{"formula": "2H-copper scandium oxide", "sg": "P63/mmc, No. 194", "xc": "r²SCAN", "calculated min. direct gap [eV]": 2.57, "measured": "CuScO2 (3-layer polytype, R-3m): optical gap = 3.88 eV (powder, UV-vis absorption spectra)"}
{"formula": "Ca2ScSbO6", "sg": "P21/c", "xc": "HSE06", "calculated min. direct gap [eV]": 5.98}
{"formula": "Ra3BaI8", "sg": "Pm-3m", "xc": "HSE06", "calculated min. direct gap [eV]": 4.60}
{"formula": "Ag2SiAs2", "sg": "I-42d, No. 122", "xc": "r²SCAN", "calculated min. direct gap [eV]": 0.37}
{"formula": "La4N2Se3", "sg": "C2/c, No. 15", "xc": "HSE06", "calculated min. direct gap [eV]": 2.42}
{"formula": "NbBa2KS4F2", "sg": "P-1, No. 2", "xc": "r²SCAN+rVV10", "calculated min. direct gap [eV]": 2.76}
{"formula": "Ba2AgPF2", "sg": "P63/mmc, No. 194", "xc": "HSE06", "calculated min. direct gap [eV]": 1.64}
{"formula": "RuAsP", "sg": "P2/m, No. 10", "xc": "HSE06", "calculated min. direct gap [eV]": 1.52}
{"formula": "TiBeNa2O4", "sg": "I-4, No. 82", "xc": "HSE06", "calculated min. direct gap [eV]": 6.40}
{"formula": "Sr2CaCl6", "sg": "P-62m", "xc": "HSE06", "calculated min. direct gap [eV]": 5.89}
{"formula": "SnSr3Te4", "sg": "Fmm2, No. 42", "xc": "HSE06", "calculated min. direct gap [eV]": 1.68}
{"formula": "zirconium nitride fluoride", "sg": "R-3m, No. 166", "xc": "HSE06", "calculated min. direct gap [eV]": 3.42}
{"formula": "lanthanum(III) fluoride", "sg": "Pmmn, No. 59", "xc": "r²SCAN", "calculated min. direct gap [eV]": 6.27, "measured": "LaF3 (P-3c1): optical gap = 10.1 eV (295 K, synchrotron VUV absorption edge)"}
{"formula": "Hg2Zn2S3O12", "sg": "C2, No. 5", "case": "no spin", "xc": "r²SCAN+rVV10", "calculated min. direct gap [eV]": 3.45}
{"formula": "silver(I) tellurite", "sg": "P21/c, No. 14", "xc": "r²SCAN+rVV10", "calculated min. direct gap [eV]": 2.12}
{"formula": "Tc3O8F5", "sg": "P-1, No. 2", "xc": "HSE06", "calculated min. direct gap [eV]": 3.54}